Calculated properties

When unstrained Ru (P63/mmc) is measured, the density is 12.36 g/cm³ (298 K, X-ray). When unstrained Ru (hexagonal, P63/mmc) is measured, a = 2.706, c = 4.281 Å. Calculations on hexagonal close-packed elemental ruthenium (+1% uniaxial strain along [1-100]) with DFT-r2SCAN yield a lattice constant a of 2.720 Å, a lattice constant c of 4.259 Å, a density of 12.38 g/cm³, a mean distance to the nearest neighbour of 2.642 Å, a shortest distance from Ru to its first shell of neighbours of 2.642 Å and a longest distance from Ru to its first shell of neighbours of 2.720 Å.

In experiments on CsI (Fm-3m), a = 7.66 Å (β, rock-salt). In experiments on CsI (Pm-3m), the density is 4.526 g/cm³ (given as specific gravity). With DFT-r2SCAN, we obtain for rock-salt caesium iodide a lattice constant a of 7.793 Å, a density of 3.646 g/cm³, a mean distance to the nearest neighbour of 3.897 Å and a mean distance from I to its 6 nearest neighbours of 3.897 Å.

When Rb2HOBr (P21/m) is measured, a = 6.918, b = 4.483, c = 8.85 Å (single crystal, single-crystal X-ray diffraction, on the paper's own axes). Calculations on Rb2HOBr (space group P21/m) (+0.5% uniaxial strain along [001]) with DFT-r2SCAN yield a lattice constant a of 6.960 Å, a lattice constant b of 4.463 Å, a lattice constant c of 8.971 Å, a density of 3.363 g/cm³, a mean distance to the nearest neighbour of 2.141 Å and a shortest distance from Br to its first shell of neighbours of 3.178 Å.

With DFT-r2SCAN, we obtain for CaMgO2 (space group Pmmn) a lattice constant a of 3.148 Å, a lattice constant b of 4.599 Å, a lattice constant c of 6.398 Å, a density of 3.456 g/cm³, a mean distance to the nearest neighbour of 2.174 Å and a shortest distance from Ca to its first shell of neighbours of 2.301 Å.

Calculations on BaLaTe2 (space group C2/m) with DFT-r2SCAN yield a lattice constant a of 8.184 Å, a lattice constant b of 4.728 Å, a lattice constant c of 8.386 Å, a density of 5.753 g/cm³, a mean distance to the nearest neighbour of 3.329 Å and a mean distance from Te to its 6 nearest neighbours of 3.375 Å.

With DFT-r2SCAN, we obtain for GaAl2P3 (space group P3m1) a lattice constant a of 3.865 Å, a lattice constant c of 9.462 Å, a density of 2.939 g/cm³, a mean distance to the nearest neighbour of 2.365 Å, a shortest distance from Al to its first shell of neighbours of 2.364 Å and a longest distance from Al to its first shell of neighbours of 2.371 Å.

With DFT-r2SCAN, we obtain for Ge2BiSbTe5 (space group Cm) a lattice constant a of 13.72 Å, a lattice constant b of 6.132 Å, a lattice constant c of 9.688 Å, a density of 6.283 g/cm³, a mean distance to the nearest neighbour of 2.815 Å and a β of the conventional cell of 133.7 °.

With DFT-r2SCAN, we obtain for Y2PtAg (space group Fm-3m) a lattice constant a of 7.083 Å, a density of 8.985 g/cm³ and a mean distance to the nearest neighbour of 3.067 Å.

Calculations on CdZn2S3 (space group R3m) with DFT-PBEsol yield a lattice constant a of 3.880 Å, a lattice constant c of 28.92 Å, a density of 4.484 g/cm³ and a mean distance to the nearest neighbour of 2.348 Å.

With r2SCAN+D3(BJ), we obtain for HfSnS2Te2 (space group P3m1) (+1% uniaxial strain along [11-20]) a lattice constant a of 3.834 Å, a lattice constant c of 12.88 Å, a density of 6.201 g/cm³, a mean distance to the nearest neighbour of 2.683 Å, a shortest distance from S to its first shell of neighbours of 2.548 Å and a longest distance from S to its first shell of neighbours of 2.643 Å.

Calculations on BeZnTe2 (space group P-4m2) (-0.75% uniaxial strain along [001]) with DFT-r2SCAN yield a lattice constant a of 4.163 Å, a lattice constant c of 5.882 Å, a density of 5.369 g/cm³, a mean distance to the nearest neighbour of 2.516 Å, a shortest distance from Te to its first shell of neighbours of 2.482 Å and a longest distance from Te to its first shell of neighbours of 2.619 Å.

With DFT-PBEsol, we obtain for Pb3SSe2 (space group C2/m) a lattice constant a of 7.397 Å, a lattice constant b of 12.81 Å, a lattice constant c of 4.266 Å, a density of 8.162 g/cm³, a mean distance to the nearest neighbour of 2.992 Å and a mean distance from Pb to its 6 nearest neighbours of 3.020 Å.

Calculations on LiHfIrGe (space group F-43m) with DFT-r2SCAN yield a lattice constant a of 6.219 Å, a density of 12.43 g/cm³, a mean distance to the nearest neighbour of 2.693 Å, a shortest distance from Ir to its first shell of neighbours of 2.693 Å and a longest distance from Ir to its first shell of neighbours of 2.693 Å.

Experimentally, unstrained Co4N (Pm-3m) has a = 3.738 Å. With DFT-r2SCAN, we obtain for Co4N (space group Pm-3m) (+1.5% biaxial strain in the (111) plane) a lattice constant a of 3.722 Å, a density of 8.046 g/cm³, a mean distance to the nearest neighbour of 2.010 Å, a shortest distance from Co to its first shell of neighbours of 1.861 Å, a longest distance from Co to its first shell of neighbours of 2.659 Å and a strain normal to the (111) plane of -1.571 %.

Calculations on BaRh2GaAs (space group I4mm) with DFT-r2SCAN yield a lattice constant a of 4.201 Å, a lattice constant c of 12.10 Å, a density of 7.585 g/cm³, a mean distance to the nearest neighbour of 2.629 Å and a mean distance from As to its 4 nearest neighbours of 2.423 Å.

Calculations on ScAlCO (space group P63mc) (-1.6% uniaxial strain along [1-100]) with DFT-r2SCAN yield a lattice constant a of 3.211 Å, a lattice constant c of 10.23 Å, a density of 3.600 g/cm³, a mean distance to the nearest neighbour of 1.942 Å, a shortest distance from C to its first shell of neighbours of 2.018 Å and a longest distance from C to its first shell of neighbours of 2.035 Å.